TiSnS4 (P-3m1) / GW (G₀W₀@PBE) / calculated smallest valence-to-conduction band gap at the same k-point 1.580 eV
Ge₂MnMo (P2₁) / MACE-MPA-0 (machine-learned potential) / mean atomic volume 15 Å³/atom
2H-tungsten diselenide, +3.6% (0001) biaxial strain, out-of-plane dimension fixed / optB88-vdW / calculated smallest valence-to-conduction band gap at the same k-point 1.110 eV [observed: unstrained WSe2 (P63/mmc): smallest direct gap = 1.62 eV (300 K, piezoreflectance)]
ordered W₀.₅Mo₀.₅Te₂ (P6̄m2), biaxial ε_∥ = -0.8%, (0001) plane / rev-vdW-DF2 / a 3.507 Å / c lattice constant 14.14 Å / theoretical density 8.711 g/cm³ / average distance from each atom to its closest neighbor 2.729 Å / shortest W–X distance (X in the first shell) 2.732 Å / maximum first-shell W–neighbour separation r_max 2.732 Å
HgNiO₄Pd₂ (C2/m) / MACE-MPA-0 (machine-learned potential) (remark: without LO-TO splitting) / top zone-centre optical mode 558 cm^-1
Co₅MnO₁₂ (C2/m) / r2SCAN / density of electronic states g(E) within roughly 0.4 eV on either side of the Fermi level 0.409 states/eV per atom / spin polarization ratio near the Fermi energy -87.41 % / max. atomic spin moment m_s 2.552 μB
6H-cadmium iodide (P3̄m1), biaxial ε_∥ = -3%, (0001) plane / PBE+D3(BJ) (remark: without LO-TO splitting) / top zone-centre optical mode 158 cm^-1
copper(I) vanadate (Cu₃VO₄) (I4̄2m) / r2SCAN+D3(BJ)-ATM (remark: doubtful: it includes the strain energy of another functional's geometry) / heat of formation -1.3 eV/atom
PtS₄V (P2/m) / PBE+D3(BJ) / a 5.107 Å / b 3.410 Å / c lattice constant 5.990 Å / theoretical density 5.957 g/cm³ / average distance from each atom to its closest neighbor 2.377 Å / interaxial angle β in the conventional cell 90.08 °
beta-lead dioxide (P4₂/mnm), under uniaxial strain of -3% in the [001] direction / r2SCAN (remark: without LO-TO splitting) / top zone-centre optical mode 641 cm^-1 [observed: unstrained PbO2 (P42/mnm): highest zone-centre phonon = 653 cm⁻¹ (Raman)]
CdHgTe₄Zn₂ (Cm) / PBE / a 16.77 Å / b 4.513 Å / c lattice constant 7.849 Å / theoretical density 6.017 g/cm³ / average distance from each atom to its closest neighbor 2.731 Å / interaxial angle β in the conventional cell 117.6 °
O₇Os₂Sb₂ (Fd3̄m) / SevenNet-0 (machine-learned potential) / frequency of the lowest Γ-point optical mode (negative values denote imaginary frequencies) -181.3 cm^-1
ordered ZrS₁.₅Se₀.₅, atomically thin sheet, biaxial strain ε_∥ = +1.6% / HSE06 / ionization energy 7.3 eV
AlGa₂LuO₆ (R3) / PBE / θ_D from the mean sound velocity 511.7 K
HgS₂Se₂Zn₃ (P3m1) / LDA / hole conductivity effective mass (directional harmonic mean) 0.225 m₀ / Voigt–Reuss–Hill shear modulus 27.11 GPa / polycrystalline Young's modulus (Hill) 72.31 GPa / elastic stiffness c11 107.4 GPa / elastic stiffness c12 55.82 GPa
C₂CrTi (R3̄m), +1.5% (112̄0) biaxial strain, out-of-plane dimension fixed / PBEsol / calculated band gap 0.0 eV
BiSbSe₃ (Cm) / r2SCAN+D3(BJ) / mean first-shell distance at the Se site 2.926 Å
Cd₃HgS₅Zn (Cm) / MACE-MPA-0 (machine-learned potential) (remark: without LO-TO splitting) / top zone-centre optical mode 285 cm^-1
ordered Ga₀.₂₅Al₀.₇₅N (Pm), +2.25% (001) biaxial strain, out-of-plane dimension fixed / PBEsol / frequency of the lowest Γ-point optical mode (negative values denote imaginary frequencies) 175.8 cm^-1 / orientationally averaged electronic relative permittivity ε_r,∞ 4.968 / orientationally averaged refractive index in the long-wavelength limit 2.229
CoNiRu₂Si₈ (Cm), under uniaxial strain of -3% in the [001] direction / LDA / density of electronic states g(E) within roughly 0.4 eV on either side of the Fermi level 0.308 states/eV per atom
titanium disulfide (TiS₂) (P3̄m1), biaxial ε_∥ = +1.2%, (0001) plane / r2SCAN+rVV10 / calculated band gap 0.2 eV [observed: unstrained TiS2 (CdI2 type, P-3m1): band gap = 0.3 eV (single crystal)]
Mo2N (R-3m), +1.5% uniaxial strain along [0001] / PBEsol / density of electronic states g(E) within roughly 0.2 eV on either side of the Fermi level 0.559 states/eV per atom / average Fermi velocity 4.093 10⁵ m/s / strain energy 2.849 meV per atom / uniaxial stress σ (positive in tension) 5.617 GPa
InGa3As4 (Amm2) / GFN1-xTB (tight binding) / mean atomic volume 24 Å³/atom
Co₄LaP₄Y (C2/m), +2% (001) biaxial strain, out-of-plane dimension fixed / PBE / total magnetic moment per atom 0.3 Bohr magnetons per atom